Calculated properties

CrVO4-type PVO4 [Cmcm], -3.6% uniaxial strain along [100] | GGA-PBEsol (remark: not the ground state) | largest spin moment on one atom: 1.504 μB; vs experiment: PVO4 (Cmcm): ordered moment = 0.8 μB (for V, at 2 K, by neutron diffraction, on a powder)